Crystal, Space group, System, expt., Functional, Atomic volume [Å^3/atom]
Nb2SnO6, P-3m1, under 2 GPa pressure, Nb2SnO6 (C2/c) at ambient pressure: volume 12.87 Å³/atom (diffraction), DFT (PBEsol), 11
HfTe2, Pa-3, -, -, r2SCAN meta-GGA, 30
Zr6FeTe2, P-62m, -1.5% biaxial strain in the (0001) plane, -, DFT (PBE), 21
BaSeO4, F-43m, -, BaSeO4 (Pnma): volume 15.65 Å³/atom (diffraction), DFT (PBEsol), 18
SnZnO2, R-3m, -, -, DFT-LDA, 12
CoMnSSe, R3m, -, -, DFT (PBEsol), 15
CsRbSiBrI5, Imm2, -, -, DFT (PBEsol), 38
Fe2O3, R-3c, +1.5% [1-100] uniaxial strain, unstrained Fe2O3 (R-3c): volume 10.09 Å³/atom (diffraction), rigid-ion Morse (force field), 10
Sr2TaSnO6, Fm-3m, -, -, MACE-MPA-0 (machine-learned potential), 14
TaWC2, Pmm2, -1% biaxial strain in the (001) plane, -, r2SCAN meta-GGA, 11
Zn2Cd3Sn3O8, P4mm, under 2 GPa pressure, -, PBE+D3(BJ), 15
Ca2N, R-3m, at 4.5 GPa, "Ca2N (R-3m) at ambient pressure: volume 24.02 Å³/atom (298 K, diffraction)", DFT (PBEsol), 21
Pt3NiSi4, Pm, -, -, DFT (PBE), 15
ScTaO4, Pnc2, +0.8% [001] uniaxial strain, -, DFT (PBE), 12
cubic AgTaO3, -, +4.5% biaxial strain parallel to (001), unstrained AgTaO3 (R3c): volume 12.10 Å³/atom (diffraction), DFT (PBE), 14
NaTaS3, Cc, under 2 GPa pressure, -, DFT (PBEsol), 20
InGaAl6N8, Pm, -1.2% [010] uniaxial strain, -, PET-MAD-S 1.6 (machine-learned potential), 11
AlN, Fm-3m, -4.5% biaxial strain parallel to (110), unstrained AlN (P63mc): volume 10.43 Å³/atom (diffraction), r2SCAN meta-GGA, 8
Pb2ZrTiO6, Imm2, -, -, MACE-MPA-0 (machine-learned potential), 14
ilmenite-type NaNbO3, -, -, volume 12.83 Å³/atom (diffraction), DFT-LDA, 12
ordered RuGe0.75Si0.25, R3, -, -, DFT (PBE), 14
ZrTi5, P-6m2, +3% [11-20] uniaxial strain, -, EAM (force field), 19
C15 ZrCo2, Fd-3m, -, volume 13.89 Å³/atom (diffraction), DFT (PBE), 14
IrRh, Pmmm, -, -, DFT (PBE), 14
GdRu2Ge2, I4/mmm, -1% biaxial strain parallel to (001), -, DFT (PBEsol), 17
ordered Hf0.5Zr0.5N, P4/mmm, -, -, DFT (PBEsol), 12
ordered PbGe0.25Sn0.75, P2, -, -, DFT-LDA, 34
BaFe2F8, I422, -, -, PBE+U, 16
ordered Si0.5Sn0.5, R-3m, -1% biaxial strain parallel to (11-20), -, DFT (PBE), 28
InGa3Te2Se2, P3m1, at 2 GPa, -, PBE+D3(BJ), 27
Ca6TiO8, Fm-3m, -, -, DFT (PBE), 14
Sn2S3Se, Imm2, +1.5% biaxial strain in the (001) plane, -, PBE+D3(BJ), 25